Bi1 S3 Sb1 in No. 11 / PBEsol, of the electrons alone, at long wavelengths / RI 3.693 / n_max − n_min 0.467
Ba1 Sr1 in No. 221, wavelength: 633, thickness: 10 / r2SCAN, for the best-conducting or the mean polarisation (remark: above a zero of ε1 at 3.79 eV that is too damped to count) / lowest plasmon resonance energy (max-conductivity or avg. polarization) 5.71 eV
Li2Mg2AuCd5 in R-3m / DFT-r2SCAN / spectral width of the hyperbolic region 0.00 eV / chroma in the L*a*b* color space 2 / L* 93 / a* -2 / b* color value (+ yellow, − blue) -1 / lowest principal plasma energy 6.95 eV
lanthanum oxybromide in No. 129 / DFT-PBEsol (remark: without LO-TO splitting) / maximum zone-center phonon frequency (no LO-TO splitting) 444 1/cm
Cu2 Li1 S4 V1 in No. 42 / DFT-r2SCAN / calculated Eg 1.13 eV
In3 Sr1 in No. 221 / r2SCAN, from the optical spectrum / Drude plasma frequency 6.91 eV
Ge3Br4Cl2 in P-1 / r2SCAN+rVV10 / mean atomic volume 29.3 Å³/atom
Al2 Cu1 Re2 in No. 139 / r2SCAN+rVV10 / mean atomic volume 13.7 Å³/atom
Ir2 K1 Sb2 in No. 139 / r2SCAN+rVV10 / ρ_calc 8.97 g/cc / E_hull (compound itself excluded from the hull) 40 meV per atom / atomisation energy per atom 4.66 eV per atom / density of states at the Fermi energy 0.33 per eV per atom
LiCuMoO4 in I-4 / r2SCAN+D4 / formation enthalpy -1.82 eV per atom
Br6 Ca2 Hg1 in No. 162 / DFT-PBE / ρ_calc 4.33 g/cc / E_hull (compound itself excluded from the hull) 85 meV per atom / atomisation energy per atom 2.82 eV per atom
Bi1 Li1 Se2 in No. 227 / derived from perturbation theory for the dielectric response (r2SCAN) / refractive index for light polarised along the slowest principal axis 3.26 / mean Born effective charge Z* of bismuth 4.77 e
RbSiH3 in R3m / r2SCAN, static, by perturbation theory / powder d_eff in the static limit 2.80 pm/V / static SHG coefficient d for parallel polarizations in the optimal direction 3.57 pm/V
C1 Ce3 Sn1 in No. 221 / r2SCAN+rVV10 / ρ_calc 7.39 g/cc / E_hull (compound itself excluded from the hull) -77 meV per atom / atomisation energy per atom 5.44 eV per atom / density of states at the Fermi energy 0.90 per eV per atom
Au1 Na1 S2 in No. 38 / DFT-r2SCAN / magnetization M 0.00 Bohr magnetons per atom
strontium disilicide in No. 164, spin polarisation off / DFT-r2SCAN / ρ_calc 3.39 g/cc / atomisation energy per atom 4.13 eV per atom / density of states at the Fermi energy 0.173 per eV per atom [measured: SrSi2 (cubic, P4332): density 3.35 g/cm³]
Hg4 K1 in No. 139 / DFT-PBE / ρ_calc 8.36 g/cc / E_hull (compound itself excluded from the hull) 20 meV per atom / atomisation energy per atom 0.51 eV per atom / density of states at the Fermi energy 0.47 per eV per atom
As1 Cd1 Cu1 Se4 in No. 82 / an independent-particle absorption spectrum (r2SCAN+rVV10, shifted to HSE06's gap) / theoretical maximum solar cell efficiency for a film 100 nm thick 25.7 % / optical anisotropy Δn (589 nm) 0.166 / refractive index n (λ = 589 nm) 3.06 / calculated optical absorption edge minus bandgap 0.03 eV
As1 Cu1 Hf1 Si1 in No. 129 / r2SCAN+rVV10 / calculated Eg 0.00 eV
Ga2 K1 in No. 74 / DFT-r2SCAN / mean atomic volume 24.3 Å³/atom
B2 Li2 O10 Si3 in No. 152 / DFT-r2SCAN / mean atomic volume 10.4 Å³/atom
Na2AsH in Cmcm / DFT-r2SCAN / mean atomic volume 21.7 Å³/atom
MoO3·H2O in No. 40 / r2SCAN+rVV10 / mean atomic volume 10.8 Å³/atom
B5 C1 Li1 in No. 19 / r2SCAN+rVV10 / mean atomic volume 9.4 Å³/atom
Sb1 Te1 in No. 225 / r2SCAN+rVV10 / magnetization M 0.00 Bohr magnetons per atom
barium hexagallate in No. 186 / DFT-HSE06 / calculated smallest valence-to-conduction band separation at the same k-point 4.11 eV
Ni3 Zn1 in No. 221 / DFT-r2SCAN / magnetization M 0.36 Bohr magnetons per atom
rhombohedral BTO / DFT-r2SCAN / ω_max(Γ) without LO-TO splitting 541 1/cm / phonon frequency ω of the strongest Raman-active mode with 120 < ω < 400 cm⁻¹ 303 1/cm / Raman efficiency of the most intense line between 120 and 400 cm⁻¹ 2410.0 10⁻⁹ per cm and steradian / total Raman scattering efficiency in the 120–400 cm⁻¹ range (excluding LO modes) 4581.1 10⁻⁹ per cm and steradian / fraction of the full spectrum's integrated Raman intensity due to the strongest line from 120 to 400 cm⁻¹ 41 % [measured: highest zone-centre phonon 522 cm⁻¹ (single crystal, Raman scattering)]
Nb6 O26 Pb3 Si4 in No. 157 / DFT-r2SCAN / mean atomic volume 13.8 Å³/atom
Bi3 Cl3 O2 S1 in No. 99, gap: HSE06, wavelength: 589, thickness: 500 / r2SCAN+rVV10 with independent particles and HSE06's gap, at long wavelengths / n(0) (IPA) 2.84 / long-wavelength birefringence in the independent-particle approximation 0.730
Lu2NH2 in P-3m1 / linear response in PBEsol / electron-phonon mass enhancement parameter λ 0.33
Au2 Cu1 K1 S2 in No. 11 / DFT-r2SCAN / mean atomic volume 25.6 Å³/atom